Task: estimate the r2SCAN result for Mn₃Ta₃Sb₂ (Pmm2, orthorhombic) (remark: doubtful: it includes the strain energy of another functional's geometry).
Answer: formation energy 0.06 eV per atom

Q: What does SevenNet-l3i5 (machine-learned potential) give for Ga₂In₂N₃Sb (P1, triclinic)?
A: The bulk modulus is 41 GPa.

Task: estimate the LDA result for Mo.
Answer: volume 15.1 Å³ per atom
As measured, it has a volume of 15.59 Å³/atom (diffraction).

Q: What does PBE+D2 give for TiSi₂O₆ (C222, orthorhombic)?
A: The calculated band gap is 4.12 eV.

Q: What does PBEsol give for SiGe2N4 (I-42d) (-1.5% biaxial strain in the (001) plane)?
A: The static dielectric constant is 11.1.

Task: estimate the PBE result for ZrGe₂ (Cmcm, orthorhombic) (ε = +3.6% along [100], all other strain components zero).
Answer: density of states within about 0.2 eV of the Fermi level 0.269 states/eV per atom

Q: What does MACE-MPA-0 (machine-learned potential) give for Ni₃Pt₂Fe₂ (I4/mmm, tetragonal)?
A: The bulk modulus is 195 GPa.

Task: estimate the MACE-MPA-0 (machine-learned potential) result for SnAu (Pm-3m, cubic).
Answer: volume 22.6 Å³ per atom
Experiment gives SnAu (P63/mmc) a volume of 22.35 Å³/atom (diffraction).

Q: What does LDA give for GaInN₂ (P3m1, trigonal) (under uniaxial strain of +1.5% in the [1-100] direction)?
A: The calculated smallest direct gap is 0.431 eV.
Experiment gives In0.5Ga0.5N (alloy, wurtzite, P63mc) a band gap of 1.75 eV (film, 295 K, optical absorption).

Task: estimate the TPSS result for SnSi₃C₂Ge₂ (Pmm2, orthorhombic) (remark: doubtful: it includes the strain energy of another functional's geometry).
Answer: formation energy 0.34 eV per atom

Q: What does GFN1-xTB (tight binding) give for ReMo₃S₅Se₃ (P3m1, trigonal) (under uniaxial strain of -1.2% in the [11-20] direction) (remark: doubtful: it relaxed to a cell whose proportions differ from the given one's by over 8%)?
A: The density of states within about 0.4 eV of the Fermi level is 0.308 states/eV per atom, the energy relative to the unstrained cell is 0.835 meV/atom and the uniaxial stress, positive in tension is -1.191 GPa.

Task: estimate the vdW-DF-cx result for SnSeTe (P-3m1, trigonal).
Answer: density of states within about 0.2 eV of the Fermi level 0.510 states/eV per atom

Q: What does LDA give for YLaO₃ (P-3m1, trigonal) (biaxial ε∥ = +2.4%, (0001) plane)?
A: The static dielectric constant is 25.9.
When YLaO3 (Pnma) is measured, the static permittivity is 29 (film, La2O3 and Y2O3 combined 1:1).

Task: estimate the GW (G0W0 from PBE) result for orthorhombic InS.
Answer: calculated band gap 1.55 eV
Experiment gives InS (Pnnm) a band gap of 2.11 eV (orthorhombic, single crystal, 10 K, optical absorption).

Q: What does PBEsol give for CrWO₆ (P4/mmm, tetragonal) (in the WMoO₆ lattice)?
A: The density of states within about 0.2 eV of the Fermi level is 0.434 states/eV per atom, the spin polarisation near the Fermi level is -30.07 % and the largest spin moment on one atom is 0.188 μB.

Task: estimate the PBEsol result for cubic CaRbBr₃ (remark: doubtful).
Answer: hole mass (harmonic mean over directions) 1.313 m_e